With r2SCAN, we obtain for As3 S1 Th2 (space group P2_1/m, monoclinic) a cell volume per atom of 23.4 Å³ per atom.
Calculations on Cd26 Cu1 I1 Se26 (space group F-43m, cubic) with HSEsol yield a cell volume per atom of 27.9 Å³ per atom.
With r2SCAN, we obtain for Mo2 N7 V4 (space group P6_3mc, hexagonal) a cell volume per atom of 9.0 Å³ per atom.
With r2SCAN, we obtain for Sc2ZrRu2Ag2 (space group I4/mmm) a cell volume per atom of 17.6 Å³ per atom.
Calculations on Ge4 Ti5 (space group P6_3/mcm, hexagonal) with r2SCAN yield a cell volume per atom of 15.7 Å³ per atom.
Calculations on F13 H15 O19 Zn16 (space group P1, triclinic) with r2SCAN yield a cell volume per atom of 9.0 Å³ per atom.
With r2SCAN+rVV10, we obtain for Sc1 Te4 (space group P4/mcc, tetragonal) a cell volume per atom of 31.2 Å³ per atom.
Calculations on BaLaCu4 (space group P6/mmm) with r2SCAN yield a cell volume per atom of 22.6 Å³ per atom.
Calculations on In4 S6 Se2 Sn1 (space group R3m, rhombohedral) with r2SCAN+rVV10 yield a cell volume per atom of 24.3 Å³ per atom.
With r2SCAN, we obtain for Hf1 N3 Sm2 (space group Fddd, orthorhombic) a cell volume per atom of 14.3 Å³ per atom.
With rev-vdW-DF2, we obtain for Cl1 Ho1 Se1 (space group Pmmn, orthorhombic) a cell volume per atom of 28.1 Å³ per atom.
Calculations on O3 Te1 Zr2 (space group Pca2_1, orthorhombic) with r2SCAN+rVV10 yield a cell volume per atom of 15.6 Å³ per atom.
Calculations on U3Zr2C5 (space group C2/m) with r2SCAN yield a cell volume per atom of 14.6 Å³ per atom.
With r2SCAN, we obtain for Ge1 O2 (space group I4/m, tetragonal) a cell volume per atom of 10.2 Å³ per atom. Measurements on Ge1 O2 (P42/mnm) find a volume of 9.20 Å³/atom (diffraction).
With r2SCAN, we obtain for Cu4 I1 P1 Se4 (space group I-4, tetragonal) a cell volume per atom of 21.6 Å³ per atom.
Calculations on Ni2 O8 Si2 Ti1 (space group Pc, monoclinic) with r2SCAN+U yield a cell volume per atom of 10.7 Å³ per atom.
With r2SCAN, we obtain for Fe2 Ge1 Si1 Zr2 (space group Pmn2_1, orthorhombic) a cell volume per atom of 15.8 Å³ per atom.
Calculations on B13 N13 O24 Si12 (space group P-6, hexagonal) with r2SCAN yield a cell volume per atom of 12.6 Å³ per atom.
With r2SCAN, we obtain for MoNiB (space group Pnma) a cell volume per atom of 10.2 Å³ per atom.
With PBE0, we obtain for Bi1 Cl3 O3 Y2 (space group P2_1/m, monoclinic) a cell volume per atom of 20.3 Å³ per atom.
With r2SCAN, we obtain for Ba3 N28 Si16 Y2 Zr2 (space group Pm, monoclinic) a cell volume per atom of 11.9 Å³ per atom.
With r2SCAN, we obtain for YSe (space group P63/mmc) a cell volume per atom of 24.1 Å³ per atom. Experiment gives YSe (Fm-3m) a volume of 23.19 Å³/atom (diffraction).
Calculations on As1 Si2 Te1 Zr2 (space group P4mm, tetragonal) with r2SCAN yield a cell volume per atom of 19.6 Å³ per atom.
With r2SCAN, we obtain for Ca2Cd15Al2Si6O32 (space group P-1) a cell volume per atom of 13.3 Å³ per atom.
With r2SCAN, we obtain for Ba1 Cs2 Ga4 O32 Sb8 Zn4 (space group P1, triclinic) a cell volume per atom of 12.9 Å³ per atom.
Calculations on O4 Sr2 Zr1 (space group Pbca, orthorhombic) with r2SCAN0 yield a cell volume per atom of 15.2 Å³ per atom.
With r2SCAN, we obtain for Hf1 V26 (space group Im-3m, cubic) a cell volume per atom of 14.0 Å³ per atom.
Calculations on N1 Ni2 Ta3 W1 (space group P4mm, tetragonal) with r2SCAN yield a cell volume per atom of 13.6 Å³ per atom.
Calculations on F4 H8 Mg1 N4 Zn3 (space group P1, triclinic) with HSE06 yield a cell volume per atom of 11.9 Å³ per atom.
With r2SCAN, we obtain for Au1 B1 Mn1 (space group Cmcm, orthorhombic) a cell volume per atom of 12.1 Å³ per atom.
With r2SCAN+U, we obtain for Al1 Mo7 O48 P1 Si15 (space group P1, triclinic) a cell volume per atom of 11.7 Å³ per atom.
Calculations on Cs1 N4 Zr3 (space group P6_3/mmc, hexagonal) with r2SCAN+rVV10 yield a cell volume per atom of 14.6 Å³ per atom.